Relaxed structures from a DFT study of Cu on Sb's site in Sb2Se3 (Pnma)

They can include metastable forms and reference structures, such as a clean host or a free molecule. Learned potentials proposed many of the starting structures, and made any amorphous part.

A periodic cell (CuSb23Se36, charge -2), relaxed in r2SCAN+rVV10 with forces of up to 0.13 eV/Å left:
60
Lattice="0 0 -11.609 0 -11.9659 0 -12.0115 0 0" pbc="T T T"
Sb -4.344 -9.08 -11.307
Sb -4.354 -1.013 -11.236
Sb -4.281 -5.027 -11.061
Se -10.49 -8.967 -10.937
Se -10.531 -4.997 -10.943
Se -10.496 -1.036 -10.927
Se -6.728 -0.909 -10.217
Se -6.624 -9.03 -10.068
Se -6.642 -5.017 -10.017
Sb -11.692 -10.985 -9.624
Sb -11.726 -6.999 -9.605
Sb -11.75 -2.993 -9.617
Se -3.462 -11.033 -9.418
Se -3.409 -6.975 -9.337
Se -3.487 -2.979 -9.348
Se -9.525 -10.95 -8.035
Se -9.551 -6.963 -8.036
Se -9.573 -2.986 -8.047
Sb -5.62 -7.069 -7.892
Sb -5.594 -11.005 -7.832
Sb -5.652 -3.011 -7.773
Se -0.673 -8.949 -7.259
Se -0.672 -4.965 -7.255
Se -0.679 -0.959 -7.283
Se -4.464 -9.021 -6.435
Se -4.522 -4.968 -6.393
Se -4.492 -1.002 -6.377
Sb -10.284 -8.96 -6.222
Sb -10.282 -4.971 -6.215
Sb -10.299 -0.981 -6.244
Sb -1.783 -6.928 -5.363
Sb -1.785 -2.941 -5.354
Sb -1.791 -10.906 -5.326
Se -7.597 -7.079 -5.197
Se -7.614 -3.068 -5.205
Se -7.624 -11.036 -5.125
Se -11.393 -10.942 -4.301
Se -11.403 -6.956 -4.305
Se -11.395 -2.963 -4.311
Sb -6.48 -5.087 -3.866
Sb -6.55 -1.069 -3.722
Sb -6.509 -9.091 -3.639
Se -2.496 -8.925 -3.525
Se -2.527 -4.941 -3.539
Se -2.501 -0.968 -3.529
Se -8.615 -5.082 -2.227
Se -8.604 -9.125 -2.092
Se -8.672 -1.062 -2.149
Sb -0.293 -8.901 -1.98
Sb -0.349 -4.923 -1.974
Sb -0.314 -0.95 -1.983
Se -5.099 -10.919 -1.641
Se -5.427 -7.033 -1.481
Se -5.438 -3.065 -1.508
Cu -7.073 -11.867 -0.852
Se -1.45 -10.903 -0.61
Se -1.544 -6.917 -0.645
Se -1.557 -2.919 -0.635
Sb -7.825 -3.087 -0.472
Sb -7.814 -7.218 -0.431

A periodic cell (CuSb23Se36, charge -2), relaxed in r2SCAN+rVV10 with forces of up to 0.13 eV/Å left:
60
Lattice="0 0 -11.609 0 -11.9659 0 -12.0115 0 0" pbc="T T T"
Cu -6.443 -10.928 -11.586
Sb -4.346 -8.932 -11.186
Sb -4.333 -0.997 -11.19
Sb -4.337 -4.95 -11.089
Se -10.52 -5.038 -10.959
Se -10.468 -9.013 -10.949
Se -10.48 -1.078 -10.941
Se -6.724 -0.909 -10.167
Se -6.735 -9.022 -10.142
Se -6.652 -4.968 -9.973
Sb -11.668 -11.018 -9.63
Sb -11.719 -7.04 -9.624
Sb -11.739 -3.043 -9.627
Se -3.444 -10.955 -9.384
Se -3.45 -6.999 -9.378
Se -3.461 -2.932 -9.359
Se -9.535 -7.009 -8.066
Se -9.549 -3.021 -8.07
Se -9.493 -10.995 -8.045
Sb -5.559 -10.936 -7.754
Sb -5.646 -6.963 -7.772
Sb -5.669 -2.941 -7.759
Se -0.635 -8.995 -7.271
Se -0.639 -5.002 -7.278
Se -0.64 -1.001 -7.27
Se -4.453 -4.943 -6.467
Se -4.432 -8.946 -6.397
Se -4.437 -0.946 -6.386
Sb -10.248 -9.013 -6.236
Sb -10.227 -5.027 -6.246
Sb -10.251 -1.046 -6.24
Sb -1.731 -6.982 -5.359
Sb -1.733 -2.989 -5.369
Sb -1.751 -10.967 -5.332
Se -7.563 -6.973 -5.294
Se -7.574 -3.035 -5.285
Se -7.573 -10.97 -5.123
Se -11.358 -10.981 -4.302
Se -11.358 -6.997 -4.309
Se -11.358 -3.004 -4.319
Sb -6.499 -4.999 -3.916
Sb -6.472 -9.04 -3.624
Se -2.504 -4.985 -3.552
Sb -6.478 -0.938 -3.62
Se -2.463 -8.961 -3.536
Se -2.454 -1.015 -3.543
Se -8.613 -4.983 -2.277
Se -8.627 -8.997 -2.171
Se -8.637 -0.974 -2.173
Sb -0.275 -8.948 -1.985
Sb -0.336 -4.967 -1.982
Sb -0.271 -0.988 -1.981
Se -5.174 -10.972 -1.91
Se -5.425 -6.96 -1.466
Se -5.417 -2.987 -1.483
Se -1.532 -6.96 -0.651
Se -1.451 -10.947 -0.626
Se -1.537 -2.957 -0.649
Sb -7.854 -7.08 -0.518
Sb -7.842 -2.879 -0.518

A periodic cell (CuSb23Se36), relaxed in r2SCAN+rVV10 with forces of up to 0.10 eV/Å left:
60
Lattice="0 0 -11.609 0 -11.9659 0 -12.0115 0 0" pbc="T T T"
Sb -4.264 -0.872 -11.323
Sb -4.156 -8.913 -11.162
Sb -4.281 -4.873 -11.098
Se -10.406 -9.003 -10.957
Se -10.478 -5.01 -10.964
Se -10.469 -1.061 -10.946
Se -6.78 -0.649 -10.619
Se -6.666 -4.981 -10.053
Se -6.523 -8.921 -10.04
Sb -11.659 -7.026 -9.672
Sb -11.724 -3.016 -9.652
Sb -11.649 -10.992 -9.637
Se -3.468 -11.008 -9.383
Se -3.611 -2.849 -9.362
Se -3.41 -6.872 -9.295
Se -9.508 -10.982 -8.028
Se -9.518 -6.974 -8.024
Sb -5.681 -6.991 -7.967
Se -9.565 -3.003 -8.04
Sb -5.628 -10.977 -7.761
Sb -5.725 -2.943 -7.69
Se -0.668 -8.972 -7.278
Se -0.683 -0.984 -7.274
Se -0.693 -4.983 -7.247
Se -4.483 -8.985 -6.481
Se -4.557 -4.872 -6.427
Se -4.485 -0.966 -6.347
Sb -10.289 -8.981 -6.244
Sb -10.31 -4.992 -6.234
Sb -10.309 -1.016 -6.244
Sb -1.757 -10.946 -5.35
Sb -1.77 -6.966 -5.364
Sb -1.78 -2.986 -5.351
Se -7.552 -10.996 -5.175
Se -7.615 -7.099 -5.078
Se -7.606 -3.007 -5.134
Se -11.387 -10.972 -4.29
Se -11.406 -6.972 -4.313
Se -11.409 -2.982 -4.281
Sb -6.306 -9.029 -3.834
Sb -6.439 -5.054 -3.767
Sb -6.444 -1.034 -3.792
Se -2.491 -8.954 -3.525
Se -2.54 -4.981 -3.541
Se -2.523 -0.965 -3.521
Se -8.576 -5.062 -2.205
Se -8.636 -0.98 -2.186
Se -8.268 -9.358 -2.007
Sb -0.313 -8.932 -1.992
Sb -0.36 -4.947 -1.994
Sb -0.333 -0.972 -2.012
Se -5.138 -10.827 -1.487
Se -5.305 -6.974 -1.485
Se -5.402 -3.025 -1.529
Cu -7.369 -11.289 -0.948
Se -1.452 -10.912 -0.601
Se -1.515 -6.947 -0.61
Se -1.541 -2.954 -0.625
Sb -7.809 -2.98 -0.485
Sb -7.642 -7.144 -0.368

A periodic cell (CuSb23Se36, charge -4), relaxed in r2SCAN+rVV10:
60
Lattice="0 0 -11.609 0 -11.9659 0 -12.0115 0 0" pbc="T T T"
Sb -4.218 -9.03 -11.273
Sb -4.388 -0.901 -11.322
Sb -4.256 -4.967 -11.054
Se -10.48 -9.015 -10.951
Se -10.474 -4.998 -10.867
Se -10.481 -1.116 -10.827
Se -6.604 -8.966 -10.091
Se -6.653 -4.971 -10.069
Se -6.687 -0.934 -10.144
Sb -11.824 -10.952 -9.579
Sb -11.806 -7.082 -9.631
Se -3.522 -10.961 -9.373
Se -3.468 -6.937 -9.313
Sb -11.804 -3.043 -9.345
Se -3.501 -3.001 -9.301
Se -9.54 -10.997 -8.105
Se -9.546 -7.024 -8.112
Se -9.523 -3.043 -8.049
Sb -5.716 -10.919 -7.893
Sb -5.729 -7.034 -7.945
Sb -5.729 -2.924 -7.876
Se -0.699 -9.024 -7.375
Se -0.684 -5.06 -7.352
Se -0.676 -1.002 -7.397
Se -4.571 -8.958 -6.449
Se -4.634 -4.935 -6.415
Se -4.593 -0.942 -6.44
Sb -10.362 -9.04 -6.278
Sb -10.339 -5.086 -6.236
Sb -10.337 -1.006 -6.249
Se -7.662 -10.988 -5.172
Sb -1.847 -11.027 -5.151
Se -7.639 -7 -5.198
Sb -1.832 -6.927 -5.171
Se -7.641 -3.013 -5.189
Sb -1.929 -3.013 -5.222
Se -11.416 -3.008 -4.504
Se -11.375 -11.016 -4.39
Se -11.377 -7.017 -4.365
Sb -6.361 -5.019 -3.983
Sb -6.514 -8.989 -3.772
Sb -6.475 -1.019 -3.841
Se -2.517 -8.986 -3.458
Se -2.475 -4.961 -3.464
Se -2.465 -1.073 -3.474
Se -8.633 -8.991 -2.171
Se -8.534 -4.986 -2.23
Se -8.616 -0.964 -2.189
Sb -0.32 -8.972 -1.649
Sb -11.764 -4.515 -1.588
Cu -7.455 -10.965 -1.544
Se -5.122 -10.941 -1.529
Se -5.381 -6.996 -1.53
Se -5.411 -2.949 -1.519
Sb -11.777 -1.537 -1.522
Se -1.535 -10.89 -0.45
Se -1.523 -6.985 -0.545
Sb -7.802 -2.923 -0.476
Sb -7.736 -7.076 -0.433
Se -1.652 -3.04 -0.444

A periodic cell (CuSb47Se72, charge -4), relaxed in r2SCAN+rVV10:
120
Lattice="0 11.9659 11.609 0 11.9659 -11.609 -12.0115 0 11.609" pbc="T T T"
Se -0.596 10.981 -7.461
Se -0.648 14.923 -7.369
Sb -1.893 8.96 -5.227
Sb -1.777 12.793 -5.245
Sb -6.33 10.934 -3.866
Se -2.419 7.042 -3.471
Se -2.434 10.893 -3.478
Se -2.501 14.837 -3.521
Se -8.501 10.947 -2.263
Sb -0.334 18.913 -1.998
Sb -0.315 3.043 -1.797
Sb -0.334 14.87 -1.768
Se -5.354 8.959 -1.484
Se -5.348 12.938 -1.477
Se -5.362 16.93 -1.537
Se -1.53 20.907 -0.678
Se -1.559 16.957 -0.642
Se -1.546 4.855 -0.475
Sb -7.759 8.92 -0.493
Se -1.625 8.942 -0.422
Sb -7.732 12.93 -0.41
Se -1.578 13.084 -0.44
Sb -4.221 14.916 0.444
Sb -4.255 6.96 0.538
Sb -4.294 10.945 0.455
Sb -4.218 18.95 0.512
Se -10.462 10.943 0.596
Se -6.67 10.959 1.493
Se -6.642 14.928 1.486
Se -6.607 18.908 1.52
Se -6.646 6.996 1.551
Sb -11.649 12.897 2.006
Se -3.47 5.029 2.315
Se -3.512 8.992 2.333
Se -3.526 12.95 2.283
Se -3.459 16.922 2.278
Se -3.427 20.878 2.256
Se -9.435 8.947 3.482
Se -9.448 12.983 3.483
Se -9.512 16.956 3.519
Sb -5.717 4.908 3.677
Sb -5.649 20.982 3.655
Sb -5.686 12.987 3.85
Sb -5.664 16.95 3.82
Sb -5.692 8.973 3.889
Se -0.602 18.918 4.182
Se -0.656 6.942 4.317
Se -0.653 10.946 4.319
Se -0.649 14.949 4.278
Se -4.512 2.986 5.149
Se -4.499 22.919 5.127
Se -4.558 7.003 5.232
Se -4.525 11.001 5.243
Se -4.498 14.94 5.215
Se -4.532 18.919 5.169
Sb -10.29 7.006 5.345
Sb -10.285 10.935 5.325
Sb -10.295 14.858 5.329
Sb -10.28 18.809 5.383
Sb -1.77 4.827 6.282
Sb -1.757 8.929 6.281
Sb -1.77 13.066 6.321
Se -7.554 0.956 6.422
Se -7.564 16.958 6.409
Sb -1.764 17.089 6.368
Se -7.559 20.92 6.437
Se -7.591 4.946 6.455
Se -7.604 8.966 6.45
Se -7.629 12.967 6.463
Se -11.359 8.983 7.067
Se -11.321 5.022 7.226
Se -11.322 12.894 7.2
Se -11.378 16.876 7.261
Sb -6.371 6.947 7.738
Sb -6.328 18.933 7.725
Sb -6.366 2.964 7.772
Sb -6.467 10.957 7.834
Sb -6.474 14.959 7.845
Se -2.524 6.906 8.046
Se -2.51 10.972 8.054
Se -2.49 15.047 8.099
Se -8.522 2.959 9.365
Se -8.526 7.001 9.397
Se -8.584 14.935 9.448
Se -8.489 18.888 9.365
Se -8.573 11.017 9.482
Sb -0.314 10.927 9.59
Sb -11.77 7.459 10.077
Se -5.376 8.999 10.108
Sb -11.742 10.417 10.097
Cu -7.421 12.979 10.138
Se -5.092 12.991 10.114
Se -5.353 16.937 10.152
Se -1.473 12.911 10.985
Sb -7.729 4.969 11.133
Sb -7.738 9.086 11.21
Sb -7.74 16.831 11.213
Sb -4.275 11.066 11.903
Sb -4.259 14.931 11.974
Se -10.453 3.009 12.216
Se -10.47 14.917 12.246
Se -10.48 18.899 12.201
Se -10.444 7.024 12.381
Se -10.45 10.888 12.405
Se -6.585 10.99 13.096
Se -6.61 14.949 13.161
Sb -11.773 4.886 13.552
Sb -11.773 13.043 13.594
Sb -11.663 16.97 13.635
Sb -11.63 20.913 13.629
Se -3.44 12.949 13.835
Sb -11.751 8.968 13.904
Se -9.464 16.895 15.116
Se -9.489 8.953 15.234
Se -9.515 12.922 15.155
Sb -5.625 12.952 15.338
Sb -10.275 11.044 16.99
Sb -10.293 15.016 16.963
Se -11.394 8.937 18.934
Se -11.373 12.975 18.896

A periodic cell (CuSb23Se36, charge -4), relaxed in r2SCAN+rVV10 with forces of up to 0.12 eV/Å left:
60
Lattice="0 0 -11.609 0 -11.9659 0 -12.0115 0 0" pbc="T T T"
Sb -4.415 -8.954 -11.314
Sb -4.282 -0.9 -11.287
Se -10.266 -1.001 -11.19
Se -10.445 -5.159 -11.111
Sb -4.289 -5 -11.096
Se -10.444 -8.983 -10.996
Se -6.759 -9.074 -10.186
Se -6.589 -0.974 -10.108
Se -6.647 -4.992 -10.026
Sb -11.942 -11.408 -9.859
Sb -11.712 -7.038 -9.863
Sb -11.999 -2.528 -9.947
Se -3.467 -10.933 -9.434
Se -3.477 -7.021 -9.385
Se -3.437 -3.025 -9.356
Se -9.621 -11.105 -8.084
Se -9.547 -6.991 -8.088
Se -9.653 -2.917 -8.086
Sb -5.666 -2.918 -7.919
Sb -5.597 -10.928 -7.837
Sb -5.624 -6.955 -7.799
Se -0.727 -9.028 -7.249
Se -0.725 -4.953 -7.214
Se -0.722 -0.993 -6.997
Se -4.445 -0.958 -6.481
Sb -10.312 -9.029 -6.372
Se -4.448 -8.96 -6.41
Sb -10.293 -4.987 -6.365
Se -4.502 -4.983 -6.427
Sb -10.219 -1.042 -6.266
Sb -1.767 -10.94 -5.286
Sb -1.753 -6.961 -5.3
Sb -1.779 -3.022 -5.295
Se -7.552 -7.003 -5.212
Se -7.516 -3.017 -5.213
Se -7.567 -10.98 -5.145
Se -11.349 -6.998 -4.324
Se -11.397 -10.911 -4.18
Se -11.413 -3.056 -4.203
Sb -6.376 -5.011 -3.87
Sb -6.479 -8.976 -3.719
Sb -6.403 -0.988 -3.75
Se -2.526 -1.007 -3.483
Se -2.492 -8.917 -3.434
Se -2.504 -5.029 -3.444
Se -8.544 -4.948 -2.283
Se -8.649 -8.974 -2.196
Sb -0.229 -0.988 -2.175
Se -8.51 -0.927 -2.208
Sb -0.236 -8.929 -1.949
Sb -0.223 -5.029 -1.93
Se -5.114 -11.045 -1.625
Se -5.45 -6.962 -1.518
Se -5.352 -2.983 -1.531
Cu -7.082 -10.093 -0.805
Se -1.481 -2.925 -0.676
Se -1.442 -11.011 -0.649
Se -1.541 -6.974 -0.569
Sb -7.974 -6.954 -0.466
Sb -7.754 -2.816 -0.518

A periodic cell (CuSb23Se36, charge -4), relaxed in r2SCAN+rVV10 with forces of up to 0.14 eV/Å left:
60
Lattice="0 0 -11.609 0 -11.9659 0 -12.0115 0 0" pbc="T T T"
Sb -4.346 -8.981 -11.333
Sb -4.255 -0.886 -11.324
Se -10.256 -1.038 -11.178
Se -10.438 -5.158 -11.071
Se -10.396 -8.985 -10.969
Sb -4.255 -4.949 -11.036
Se -6.698 -0.759 -10.432
Se -6.596 -8.962 -10.019
Se -6.634 -4.946 -9.999
Sb -11.972 -2.541 -9.89
Sb -11.87 -11.414 -9.798
Sb -11.677 -7.05 -9.818
Se -3.45 -11.011 -9.419
Se -3.407 -6.892 -9.314
Se -3.493 -2.901 -9.349
Se -9.595 -11.117 -8.059
Se -9.508 -6.988 -8.059
Se -9.642 -2.907 -8.067
Sb -5.635 -7.003 -7.933
Sb -5.577 -10.948 -7.807
Sb -5.644 -2.947 -7.747
Se -0.708 -9.047 -7.232
Se -0.706 -4.946 -7.201
Se -0.707 -0.984 -6.966
Se -4.436 -8.974 -6.465
Se -4.511 -4.901 -6.405
Se -4.426 -0.951 -6.372
Sb -10.297 -9.006 -6.336
Sb -10.285 -4.981 -6.334
Sb -10.209 -1.044 -6.237
Sb -1.73 -6.981 -5.273
Se -7.537 -10.985 -5.153
Sb -1.734 -10.96 -5.25
Se -7.533 -3.052 -5.183
Sb -1.755 -3.05 -5.24
Se -7.552 -7.077 -5.141
Se -11.311 -6.998 -4.345
Se -11.373 -3.063 -4.172
Se -11.364 -10.915 -4.14
Sb -6.398 -5.069 -3.801
Sb -6.418 -1.035 -3.791
Sb -6.413 -9.014 -3.682
Se -2.447 -8.897 -3.41
Se -2.467 -5.05 -3.418
Se -2.51 -1.016 -3.441
Se -8.561 -1.011 -2.25
Se -8.535 -5.051 -2.23
Sb -0.21 -0.996 -2.142
Se -8.481 -9.184 -2.038
Sb -0.182 -8.925 -1.912
Sb -0.18 -5.04 -1.841
Se -5.003 -10.877 -1.588
Se -5.352 -2.994 -1.551
Se -5.407 -6.992 -1.472
Cu -7.304 -11.247 -1.152
Se -1.394 -10.991 -0.627
Se -1.462 -2.933 -0.636
Se -1.516 -6.977 -0.525
Sb -7.904 -7.101 -0.416
Sb -7.708 -2.865 -0.431

A periodic cell (CuSb47Se72, charge -4), relaxed in r2SCAN+rVV10:
120
Lattice="0 11.9659 11.609 0 11.9659 -11.609 -12.0115 0 11.609" pbc="T T T"
Se -0.6 10.975 -7.327
Se -0.623 15.003 -7.286
Sb -1.722 8.879 -5.383
Sb -1.72 13.07 -5.387
Sb -6.337 10.939 -3.785
Se -2.496 10.978 -3.618
Se -2.473 7.015 -3.519
Se -2.463 14.94 -3.53
Sb -0.219 10.975 -2.314
Se -8.509 10.958 -2.216
Sb -0.288 2.94 -2.076
Sb -0.313 18.996 -2.058
Sb -0.211 6.911 -1.955
Sb -0.21 15.032 -1.947
Se -5.363 8.944 -1.502
Se -5.357 12.97 -1.48
Se -5.358 16.971 -1.509
Se -1.518 9.053 -0.768
Se -1.531 12.918 -0.765
Se -1.507 5.044 -0.606
Se -1.519 16.901 -0.597
Se -1.495 20.896 -0.579
Sb -7.754 8.904 -0.499
Sb -7.707 12.982 -0.373
Sb -4.277 15.037 0.41
Sb -4.24 6.882 0.488
Sb -4.237 10.958 0.499
Sb -4.226 19.012 0.499
Se -10.434 10.954 0.684
Sb -0.177 9.527 1.526
Se -6.614 10.968 1.53
Se -6.632 14.962 1.505
Se -6.598 6.969 1.59
Sb -0.221 12.481 1.553
Sb -11.648 12.971 1.971
Se -3.445 12.977 2.236
Se -3.418 4.992 2.264
Se -3.428 8.98 2.259
Se -3.46 16.953 2.257
Se -3.445 20.916 2.281
Se -9.457 13.007 3.549
Se -9.496 17.066 3.506
Se -9.458 8.931 3.559
Sb -5.629 4.942 3.683
Sb -5.66 20.98 3.731
Sb -5.603 8.947 3.852
Sb -5.599 12.976 3.856
Sb -5.618 16.978 3.867
Se -0.615 18.914 4.342
Se -0.676 7.045 4.396
Se -0.681 14.892 4.427
Se -0.636 10.964 4.586
Se -4.441 2.967 5.17
Se -4.451 6.966 5.176
Se -4.42 10.989 5.208
Se -4.418 14.972 5.203
Se -4.481 18.961 5.202
Sb -10.228 19.08 5.233
Se -4.455 22.928 5.172
Sb -10.218 6.862 5.296
Sb -10.243 10.986 5.324
Sb -10.221 15.1 5.277
Sb -1.698 5.065 6.24
Sb -1.733 9 6.318
Sb -1.724 12.918 6.315
Sb -1.704 16.88 6.281
Se -7.509 4.95 6.435
Se -7.5 8.931 6.385
Se -7.523 12.962 6.413
Se -7.521 16.942 6.428
Se -7.504 0.982 6.474
Se -7.506 20.929 6.463
Se -11.341 4.982 7.348
Se -11.346 8.992 7.293
Se -11.338 12.971 7.286
Se -11.344 16.964 7.322
Sb -6.331 2.979 7.837
Sb -6.325 6.93 7.769
Sb -6.401 10.929 7.793
Sb -6.4 14.964 7.843
Sb -6.363 18.933 7.84
Se -2.536 6.922 8.128
Se -2.521 15.018 8.137
Se -2.545 10.947 8.168
Se -8.482 7.012 9.335
Se -8.516 2.984 9.381
Se -8.541 10.962 9.353
Se -8.541 14.893 9.413
Se -8.541 18.909 9.38
Sb -0.328 10.949 9.611
Se -5.339 9.002 10.115
Cu -7.414 12.908 10.066
Se -5.08 12.955 10.093
Se -5.374 16.913 10.147
Se -1.431 12.993 11.038
Sb -7.798 5.091 11.126
Sb -7.693 9.141 11.228
Sb -7.798 16.702 11.269
Sb -4.253 11.055 11.943
Sb -4.295 14.859 11.909
Se -10.402 6.85 12.073
Se -10.343 11.025 12.051
Se -10.4 15.098 12.1
Se -10.415 2.978 12.269
Se -10.43 18.964 12.27
Se -6.622 6.993 13.128
Se -6.605 10.998 13.059
Se -6.624 14.901 13.097
Sb -11.69 5.058 13.349
Sb -11.703 16.9 13.355
Sb -11.654 20.933 13.609
Se -3.479 12.956 13.842
Se -9.565 9.054 15.085
Se -9.574 12.9 15.094
Se -9.506 16.846 15.132
Sb -5.62 12.962 15.451
Sb -10.089 10.978 16.829
Sb -10.224 14.834 16.85
Se -11.41 8.936 19.099
Se -11.406 12.975 19.112

A periodic cell (CuSb23Se36, charge -1, atomic moments summing to 0.8 μB), relaxed in r2SCAN+rVV10:
60
Lattice="0 0 -11.609 0 -11.9659 0 -12.0115 0 0" pbc="T T T"
Sb -4.272 -9.045 -11.404
Sb -4.266 -0.95 -11.321
Sb -4.274 -5.003 -11.1
Se -10.507 -5.032 -10.952
Se -10.456 -8.991 -10.945
Se -10.46 -1.066 -10.943
Se -6.731 -9.248 -10.494
Se -6.636 -0.878 -10.223
Se -6.647 -4.99 -10.049
Sb -11.643 -11.005 -9.613
Sb -11.709 -7.026 -9.627
Sb -11.709 -3.023 -9.629
Se -3.455 -10.935 -9.462
Se -3.52 -7.053 -9.394
Se -3.48 -2.996 -9.362
Se -9.48 -10.98 -8.041
Se -9.536 -6.992 -8.045
Se -9.534 -3.011 -8.048
Sb -5.673 -2.944 -7.895
Sb -5.562 -10.932 -7.825
Sb -5.627 -6.989 -7.788
Se -0.649 -8.984 -7.27
Se -0.651 -4.988 -7.267
Se -0.648 -0.983 -7.28
Se -4.465 -0.953 -6.47
Se -4.436 -8.957 -6.398
Se -4.571 -4.976 -6.446
Sb -10.264 -8.989 -6.237
Sb -10.27 -5.007 -6.233
Sb -10.262 -1.024 -6.245
Sb -1.76 -6.958 -5.354
Sb -1.752 -2.967 -5.361
Sb -1.742 -10.944 -5.347
Se -7.554 -10.995 -5.162
Se -7.598 -7.038 -5.132
Se -7.629 -2.929 -5.116
Se -11.368 -10.967 -4.289
Se -11.378 -6.98 -4.311
Se -11.372 -2.996 -4.329
Sb -6.513 -4.987 -3.769
Sb -6.394 -0.986 -3.759
Sb -6.449 -9.024 -3.724
Se -2.471 -8.953 -3.532
Se -2.518 -4.964 -3.548
Se -2.462 -0.996 -3.539
Se -8.627 -4.951 -2.205
Se -8.552 -9.137 -2.097
Sb -0.278 -8.931 -2.001
Sb -0.346 -4.954 -1.972
Sb -0.283 -0.977 -1.979
Se -8.378 -0.697 -1.979
Se -5.035 -11.004 -1.654
Se -5.421 -6.956 -1.536
Se -5.38 -3.007 -1.492
Cu -7.308 -10.875 -0.682
Se -1.413 -10.934 -0.611
Se -1.529 -6.947 -0.641
Se -1.533 -2.947 -0.629
Sb -7.799 -7.092 -0.447
Sb -7.732 -2.862 -0.376

A periodic cell (CuSb23Se36, charge -1, atomic moments summing to 0.7 μB), relaxed in r2SCAN+rVV10 with forces of up to 0.13 eV/Å left:
60
Lattice="0 0 -11.609 0 -11.9659 0 -12.0115 0 0" pbc="T T T"
Sb -4.347 -8.964 -11.178
Sb -4.323 -0.913 -11.205
Sb -4.25 -4.936 -11.075
Se -10.45 -9.025 -10.962
Se -10.48 -5.052 -10.962
Se -10.464 -1.08 -10.95
Se -6.666 -8.966 -10.054
Se -6.637 -4.957 -10.055
Se -6.645 -0.928 -10.087
Sb -11.675 -11.024 -9.654
Sb -11.696 -7.052 -9.665
Sb -11.706 -3.043 -9.648
Se -3.457 -10.927 -9.382
Se -3.417 -6.936 -9.33
Se -3.442 -2.993 -9.316
Se -9.52 -10.999 -8.049
Se -9.545 -7.009 -8.044
Se -9.541 -3.035 -8.05
Sb -5.634 -6.971 -7.851
Sb -5.625 -10.931 -7.813
Sb -5.657 -2.932 -7.832
Se -0.669 -9.001 -7.279
Se -0.667 -5.008 -7.261
Se -0.666 -1.012 -7.289
Se -4.485 -8.944 -6.417
Se -4.5 -4.933 -6.401
Se -4.483 -0.947 -6.422
Sb -10.291 -9.022 -6.251
Sb -10.289 -1.043 -6.26
Sb -10.288 -5.034 -6.232
Sb -1.769 -6.987 -5.356
Sb -1.763 -3.014 -5.368
Sb -1.769 -10.973 -5.336
Se -7.596 -10.979 -5.194
Se -7.576 -6.979 -5.196
Se -7.582 -2.996 -5.178
Se -11.385 -10.994 -4.302
Se -11.387 -7.004 -4.308
Se -11.385 -3.008 -4.306
Sb -6.464 -8.97 -3.808
Sb -6.416 -4.989 -3.82
Sb -6.464 -1.003 -3.795
Se -2.493 -8.976 -3.531
Se -2.508 -4.993 -3.54
Se -2.493 -1.014 -3.534
Se -8.563 -9.034 -2.154
Se -8.543 -4.958 -2.19
Se -8.572 -0.903 -2.151
Sb -0.3 -8.957 -1.991
Sb -0.33 -4.977 -1.989
Sb -0.311 -1 -1.997
Cu -7.366 -10.955 -1.473
Se -5.064 -10.939 -1.483
Se -5.366 -6.982 -1.499
Se -5.367 -2.946 -1.486
Se -1.448 -10.953 -0.61
Se -1.526 -6.967 -0.639
Se -1.529 -2.982 -0.633
Sb -7.73 -7.033 -0.417
Sb -7.723 -2.869 -0.386

A periodic cell (CuSb23Se36, charge -1, atomic moments summing to 0.7 μB), relaxed in r2SCAN+rVV10 with forces of up to 0.10 eV/Å left:
60
Lattice="0 0 -11.609 0 -11.9659 0 -12.0115 0 0" pbc="T T T"
Sb -4.243 -8.988 -11.176
Sb -4.367 -0.921 -11.163
Se -10.473 -5.01 -10.95
Sb -4.217 -4.943 -11.047
Se -10.426 -8.995 -10.945
Se -10.462 -1.046 -10.937
Se -6.568 -8.964 -10.024
Se -6.603 -4.967 -10.028
Se -6.662 -0.948 -10.014
Sb -11.674 -7.02 -9.651
Sb -11.669 -10.99 -9.646
Sb -11.715 -3.008 -9.65
Se -3.424 -10.982 -9.338
Se -3.379 -6.897 -9.288
Se -3.432 -2.953 -9.286
Se -9.517 -10.967 -8.033
Se -9.526 -6.972 -8.027
Se -9.555 -2.998 -8.036
Sb -5.612 -10.957 -7.809
Sb -5.595 -6.974 -7.84
Sb -5.655 -2.936 -7.825
Se -0.673 -8.964 -7.266
Se -0.67 -0.977 -7.27
Se -0.672 -4.973 -7.239
Se -4.453 -8.951 -6.41
Se -4.501 -4.928 -6.356
Se -4.512 -0.956 -6.368
Sb -10.294 -8.982 -6.242
Sb -10.292 -4.989 -6.219
Sb -10.294 -1.005 -6.245
Sb -1.769 -10.94 -5.33
Sb -1.779 -6.945 -5.344
Sb -1.776 -2.969 -5.35
Se -7.595 -10.979 -5.173
Se -7.588 -3.042 -5.181
Se -7.577 -7.019 -5.128
Se -11.385 -10.956 -4.288
Se -11.395 -6.969 -4.292
Se -11.393 -2.974 -4.297
Sb -6.388 -8.995 -3.819
Sb -6.378 -5.009 -3.823
Sb -6.486 -1.042 -3.811
Se -2.488 -8.949 -3.512
Se -2.511 -4.957 -3.521
Se -2.513 -0.968 -3.514
Se -8.515 -5.019 -2.166
Se -8.638 -1.03 -2.187
Se -8.446 -9.119 -2.103
Sb -0.293 -8.92 -1.993
Sb -0.327 -4.935 -1.98
Sb -0.318 -0.958 -1.99
Se -5.366 -2.949 -1.47
Cu -7.452 -11.158 -1.385
Se -5.151 -10.937 -1.39
Se -5.308 -6.989 -1.45
Se -1.449 -10.909 -0.605
Se -1.505 -6.93 -0.623
Se -1.528 -2.94 -0.62
Sb -7.664 -7.122 -0.358
Sb -7.748 -2.985 -0.432
